Crystal; Symmetry; System; Functional; Remark; Result; measured
AlNiP; F-43m; -; DFT (PBEsol); -; bulk modulus 148 GPa; -
ordered Ta2Ge0.5Si0.5; I422; -; DFT-LDA; -; volume 15.8 Å3/atom; -
FeSi-type ruthenium monosilicide; -; +1.5% uniaxial strain parallel to [001]; r2SCAN meta-GGA; -; calculated minimum direct band gap 0.411 eV; unstrained RuSi (P213): band gap = 0.31 eV (activated resistivity)
YClBr2; C2/m; +0.75% biaxial strain in the (001) plane; rVV10; without LO-TO splitting; highest-frequency Γ mode without LO–TO splitting 252 cm^-1; -